DFT results

Q: What does DFT (r2SCAN) give for a (101)-oriented tetragonal CoHf4P surface (P4/mcc) (4.0 Å film)?
A: The workfunction is 3.72 eV.

Task: estimate the PET-OMAD-S (machine-learned potential) result for a (110)-oriented tetragonal IrTaTi2 surface (P4/mmm) (6.5 Å film).
Answer: specific surface energy 2.20 J/m2

Q: What does PET-OMat-S (machine-learned potential) give for rhombohedral BiSnIn2Au2 (R3m)?
A: The modulus of rigidity (Hill average) is 8.59 GPa, the Young's modulus E in the Hill approximation is 24.56 GPa, the elastic stiffness coefficient c11 is 69.74 GPa, the elastic stiffness coefficient c12 is 53.86 GPa, the elastic stiffness coefficient c13 is 49.90 GPa and the elastic stiffness coefficient c33 is 73.05 GPa.

Task: estimate the hybrid DFT (HSE06) result for a (010)-oriented orthorhombic AlInS2 surface (Ima2) (9.0 Å film).
Answer: theoretical minimum direct band gap 3.322 eV

Task: estimate the r2SCAN+rVV10 result for a neutral Zn-on-Si antisite in Zn2SnSiN4 (I-4) (40-atom cell) (remark: doubtful: the moment doesn't fit the electron count, so bands are partly filled on this k-mesh).
Answer: total spin magnetic moment of the cell 1.819 μB and maximum local spin moment 0.224 μB

Task: estimate the rMS-RPBEl result for tetragonal In2Hf (P4/mmm).
Answer: DOS near EF (about ±0.4 eV) 0.686 states/eV per atom

Q: What does DFT (r2SCAN) give for a (110)-oriented tetragonal In4AgZr5 surface (P4/mmm) (8.8 Å film)?
A: The workfunction is 3.89 eV.

Q: What does MACE-MPA-0 (machine-learned potential) give for cubic Sn4Pd5Ag3Zr4 (P-43m)?
A: The volume is 18.8 Å^3/atom.

Q: What does HSE06+D3 give for a sheet of Li2HfCl6 (R-3) (1 layer)?
A: The ionization potential is 9.10 eV.

Q: What does PET-OMat-S (machine-learned potential) give for tetragonal Mn5MoV4 (P4/mmm) (remark: without LO-TO splitting)?
A: The top zone-centre optical mode is 362 1/cm.

Q: What does hybrid DFT (HSE06) give for a neutral missing La atom (next to 4 Sb and 2 Se) in tetragonal La2SbSe (P4/mmm) (32-atom cell, from the pure elements) (remark: doubtful: it includes the strain energy of another functional's geometry)?
A: The formation enthalpy is 3.40 eV.

Q: What does PBEsol+DMFT give for a neutral V-on-Nb antisite (site 2 of 2) in Nb2WVS8 (Pmm2) (24-atom cell)?
A: The largest lasting magnetic moment of any d shell in the paramagnetic regime is 0.831 μB and the maximum instantaneous local moment of a d shell is 1.924 μB.

Task: estimate the DFT (PBEsol) result for Se substituting for N (site 3 of 5) in Hf3Nb4C2N5 (P1) (1 in 10) (remark: doubtful: two programs disagree under PBEsol).
Answer: energy of substitution 4.55 eV

Q: What does hybrid DFT (HSE06) give for RuCo2Ni2Al5 (Cm)?
A: The theoretical band gap is 0.00 eV.

Task: estimate the DFT (r2SCAN) result for monoclinic In6NP3As2 (Cm).
Answer: enthalpy of formation -0.23 eV/atom

Q: What does hybrid DFT (HSE06) give for a (001)-oriented tetragonal CdNa2SiSe4 surface (I-42m) (9.9 Å film)?
A: The theoretical minimum direct band gap is 0.660 eV.

Q: What does DFT (r2SCAN) give for a (100)-oriented tetragonal GaRuV surface (I4mm) (10.5 Å film)?
A: The specific surface energy is 2.43 J/m2.

Task: estimate the DFT (r2SCAN) result for a 2D form of SrGe2I6.
Answer: ionization potential 6.22 eV

Task: estimate the DFT (r2SCAN) result for Hf incorporated on the Nb sublattice in tetragonal Al3Pd2Nb (P4/mmm) (1 in 4).
Answer: lattice parameter a 2.970 Å, lattice parameter c 10.31 Å, ⟨d⟩ from the doped site to its 12 NNs 2.934 Å and relative variation of the volume per atom 0.975 %

Task: estimate the DFT (PBEsol) result for the (110) surface of CuAlGe (F-43m) (10.1 Å film).
Answer: workfunction 4.64 eV

Task: estimate the DFT (PBEsol) result for a (110)-oriented tetragonal Ni4Fe5Mn surface (P4mm) (5.2 Å film).
Answer: DOS near EF (about ±0.2 eV) 1.066 states/eV per atom, spin polarization near EF -51.28 % and maximum local spin moment 3.825 μB

Task: estimate the hybrid DFT (HSE06) result for a (101)-oriented tetragonal Mn4Cr3 surface (I4/mmm) (8.2 Å film).
Answer: theoretical band gap 0.00 eV

Q: What does DFT (LDA) give for a (001)-oriented orthorhombic Ni4Fe3 surface (Immm) (8.7 Å film)?
A: The total magnetic moment per atom is 1.56 μ_B/atom.

Q: What does MACE-MPA-0 (machine-learned potential) give for tetragonal Ni4Cr (I4/m)?
A: The elastic stiffness coefficient c44 is 139.0 GPa, the VRH Poisson's ratio is 0.290, the polycrystalline longitudinal sound velocity is 6.270 km/s, the transverse sound velocity vt of the polycrystalline aggregate is 3.410 km/s and the θD from the mean sound velocity is 508.0 K.

Task: estimate the r2SCAN-L result for cubic AuSn (Pm-3m).
Answer: DOS near EF (about ±0.2 eV) 0.430 states/eV per atom and ⟨vF⟩ 12.56 10⁵ m/s

Q: What does DFT (PBEsol) give for a (10-11)-oriented rhombohedral Pd2Te3 surface (R-3c) (8.6 Å film)?
A: The mean nearest-neighbour (NN) spacing is 2.599 Å, the z_max − z_min of the slab's atomic positions is 6.893 Å and the min. internuclear distance is 2.559 Å.

Q: What does DFT (r2SCAN) give for triclinic NbTaAsP (P1)?
A: The lattice parameter a is 3.409 Å, the lattice parameter b is 6.272 Å and the lattice parameter c is 6.742 Å.

Q: What does r2SCAN+SOC give for a (110)-oriented tetragonal La2AsSe surface (P4/mmm) (6.1 Å film)?
A: The workfunction is 2.65 eV.

Q: What does DFT (PBEsol) give for orthorhombic AgNaN2O4 (Fdd2)?
A: The volume is 14.0 Å^3/atom.
Measurements on it find a volume of 14.39 Å³/atom (diffraction).

Task: estimate the MACE-MPA-0+D3(BJ) (machine-learned potential) result for monoclinic Cd2Mg2Te3S (Cm).
Answer: modulus of rigidity (Hill average) 12.78 GPa, Young's modulus E in the Hill approximation 34.89 GPa, largest normal-mode wavenumber at the simulation cell's Brillouin-zone center 326.6 1/cm, energy relative to the composition-weighted average of MgCdTe2 and MgCdS2 in their Cm forms 17.84 meV per atom, VRH Poisson's ratio 0.365 and polycrystalline longitudinal sound velocity 3.632 km/s

Task: estimate the PET-OMAD-S (machine-learned potential) result for tetragonal Cu3Ag2 (P4/nmm).
Answer: modulus of rigidity (Hill average) 37.65 GPa, Young's modulus E in the Hill approximation 103.3 GPa, elastic stiffness coefficient c11 165.5 GPa, elastic stiffness coefficient c12 106.7 GPa, elastic stiffness coefficient c13 128.7 GPa and elastic stiffness coefficient c33 147.8 GPa

Task: estimate the DFT (PBEsol) result for a neutral missing Yb atom in cubic Ni2Yb (Fd-3m) (24-atom cell) (remark: doubtful: the average over energy may be far from the value at the Fermi level itself, and can even change the other way).
Answer: DOS near EF (about ±0.4 eV) 4.704 states/eV per atom and spin polarization near EF -15.26 %